Sc4Zr3As3 in P63mc was studied in DFT-PBE, where its E_form equals -0.85 eV/atom.
trigonal Cs3TlV2O6F2 in #164 was studied in r2SCAN+rVV10, where its rigidity modulus equals 10 GPa and its Young's modulus equals 28 GPa.
orthorhombic NaBa2RhO6 in #44 was studied in DFT (r2SCAN), where its maximum atomic magnetic moment μ_max equals 1.17 Bohr magnetons, its spontaneous magnetization equals 0.00 T and its energy by which FM order is favored over the best competing order equals -20 meV per magnetic atom.
orthorhombic CsKHg2I6 in #20 was studied in DFT-PBE, where its E_form equals -0.79 eV/atom.
Within r2SCAN+rVV10, trigonal Na3Cu8Se8 in #164 is found to have a magnetic moment per atom of 0.00 μB/atom.
Within DFT-PBE, trigonal MoNiP8 in #163 is found to have a compression modulus of 139 GPa.
Na2AgO2 in Immm was studied in DFT (r2SCAN), where its maximum atomic magnetic moment μ_max equals 0.37 Bohr magnetons, its spontaneous magnetization equals 0.00 T and its energy by which FM order is favored over the best competing order equals -16 meV per magnetic atom.
rhombohedral ThTaN3 in #167 (compare: elements) was studied in DFT-PBEsol, where its PBEsol equilibrium volume equals 12.88 Å³ per atom and its energy of formation ΔE_f (GGA-PBEsol) equals -1.554 eV/atom.
Within DFT (r2SCAN), orthorhombic BaNiVS3 in #63 is found to have an E_form of -1.41 eV/atom.
Within DFT (r2SCAN), cubic Ag3SCl in #221 is found to have a D_calc of 5.78 g/cc and a cohesion energy of 2.82 eV/atom.
Within DFT (r2SCAN), monoclinic NaCu(SO4)F in #15 is found to have a calculated minimum vertical gap between the valence and conduction bands of 1.68 eV.
Within DFT (r2SCAN), tetragonal Pd2AgCd in #139 is found to have a V/N of 16.5 Å³ per atom.
Ag3SbS4 in R3c was studied in DFT (r2SCAN), where its E_form equals -0.05 eV/atom.
Within DFT (r2SCAN), triclinic TlPdNb2O8 in #2 is found to have a D_calc of 6.97 g/cc, an energy above the convex hull of competing phases of 120 meV/atom and a cohesion energy of 5.36 eV/atom.
K4Na2TeO6 in P21/c was studied in DFT (r2SCAN), where its calculated E_g equals 3.13 eV.
Within DFT-PBE, trigonal NaGdF4 in #143 is found to have a maximum atomic magnetic moment μ_max of 6.85 Bohr magnetons, a spontaneous magnetization of 0.35 T and an energy by which FM order is favored over the best competing order of 0.0 meV per magnetic atom.
Within r2SCAN+U, rhombohedral Ag3CoCl8 in #148 is found to have a calculated minimum vertical gap between the valence and conduction bands of 0.70 eV.
Within DFT (r2SCAN), tetragonal BaFe2Ge2 in #139 is found to have a D_calc of 6.04 g/cc, an energy above the convex hull of competing phases of 149 meV/atom, a cohesion energy of 4.06 eV/atom and a N(E_F) of 0.16 per eV per atom.
Within r2SCAN+U, orthorhombic AgNiF3 in #63 is found to have a calculated minimum vertical gap between the valence and conduction bands of 2.50 eV.
tetragonal Sr2Fe3RhSi4 in #115 was studied in DFT (r2SCAN), where its compression modulus equals 74 GPa.
rhombohedral Mn2TeSe in #160 was studied in hybrid DFT (HSE06), where its calculated E_g equals 2.42 eV. Experiment gives Mn2TeSe (alloy, P63mc) a band gap of 2.7 eV (film, UV-visible optical transmission).
hexagonal Y2Co3In in #194 (NSP calculation) was studied in DFT (r2SCAN), where its D_calc equals 7.61 g/cc, its cohesion energy equals 4.14 eV/atom and its N(E_F) equals 0.949 per eV per atom.
Within DFT (r2SCAN), rhombohedral MnPt3Sb8 in #148 is found to have a magnetic moment per atom of 0.00 μB/atom.
RuOs2B2 in I4/mmm was studied in DFT (r2SCAN), where its D_calc equals 14.39 g/cc, its energy above the convex hull of competing phases equals 618 meV/atom, its cohesion energy equals 6.61 eV/atom and its N(E_F) equals 0.70 per eV per atom.
Within DFT (r2SCAN), trigonal Mg2Ni3Ga in #164 is found to have a V/N of 12.9 Å³ per atom.
Within DFT (r2SCAN), rhombohedral BaAl2O(BO3)2 in #155 is found to have a D_calc of 3.02 g/cc, an energy above the convex hull of competing phases of 13 meV/atom and a cohesion energy of 6.52 eV/atom.
Within DFT (r2SCAN), tetragonal Li2MgZnAs2 in #122 is found to have a V/N of 18.4 Å³ per atom.
Within DFT (r2SCAN), trigonal CsRb2NaW2O8 in #164 is found to have a D_calc of 5.09 g/cc, an energy above the convex hull of competing phases of -4 meV/atom and a cohesion energy of 5.35 eV/atom.
KFe3SiO7 in P3 was studied in r2SCAN+U, where its E_form equals -2.12 eV/atom.
trigonal Co2ScTaN4 in #164 was studied in r2SCAN+rVV10, where its V/N equals 10.9 Å³ per atom.
Within DFT (r2SCAN), Y2ScOs3 in P63/mmc (no spin) is found to have an E_form of -0.26 eV/atom.
triclinic CsCoCl4 in #2 was studied in r2SCAN+rVV10, where its energy above the convex hull of competing phases equals 24 meV/atom.